Computed values

formula; symmetry; system; theory; ΔG_pbx (pH 7, 0 V) [eV per atom]; fraction of non-O, non-H atoms dissolved or released as gas at pH 7 and 0 V [%]; volume ratio of oxygen-containing solid products to the parent phase at pH 7 and 0 V
tetragonal NaCa₂MgPd₂Cd₄; P4/mbm, No. 127; pH: 7; a Pourbaix diagram (r2SCAN, with tabulated energies of ions and oxides); 1.55; 60; 0.0